1. Hf6ZnSb2 (P-62m): r²SCAN calculated Eg 0.0 eV
2. C10H14MnN8O2 (P-1): HSE calculated Eg 5.2 eV
3. intermetallic La2Ag2Sn (#71): r²SCAN calculated Eg 0.0 eV
4. GdDyCu2O2Se2 (P4mm): HSE (remark: 4f levels left out) calculated Eg 2.4 eV
5. intermetallic AgIn6Sn (#2): r²SCAN calculated Eg 0.0 eV
6. K2AuSbBr6 (#1): r2SCAN+rVV10 calculated Eg 2.6 eV
7. C16H28O2S2Si4 (#2): HSE calculated Eg 4.8 eV
8. Lu2Hf2O7 (C2/m): HSE calculated Eg 5.8 eV
9. CaFeV(P2O7)2 (P1): HSE calculated Eg 2.8 eV
10. CsK2SbF6 (R3): HSE calculated Eg 5.8 eV
11. paraguanajuatite (Bi2Se3): GW (G0W0@r2SCAN) calculated Eg 0.8 eV [observed: optical gap = 0.29 eV (295 K, onset of interband absorption in infrared transmittance)]
12. MgCu3Si2 (Immm): r²SCAN calculated Eg 0.0 eV
13. cesium thallium silver chloride CsTlAg2Cl4 (#23): HSE calculated Eg 3.3 eV
14. barium sulfide BaS3 (#18): GW (G0W0@r2SCAN) calculated Eg 2.5 eV [observed: BaS3 (P-421m): band gap = 2.6 eV (film, 295 K, optical transmission)]
15. LiSrScF6 (P-31c): HSE calculated Eg 9.8 eV
16. C14H18BrClN2 (#2): HSE calculated Eg 4.8 eV
17. strontium platinum silicide Sr2Pt4Si3 (#119): HSE calculated Eg 0.0 eV
18. yttrium silver selenide YAgSe2 (#156): HSE calculated Eg 2.6 eV
19. Cu10Zn4FeGe5S20 (#5): HSE calculated Eg 1.7 eV
20. Sr2ScSbO6 (#14): GW (G0W0@r2SCAN) calculated Eg 6.6 eV
21. FrZnCmTe3 (#63): HSE calculated Eg 2.2 eV
22. platinum rhodium telluride PtRh2Te6 (#162): HSE calculated Eg 0.0 eV
23. RbScSiO4 (#11): r²SCAN calculated Eg 5.0 eV
24. AgSnH2F8 (P-1): HSE calculated Eg 3.2 eV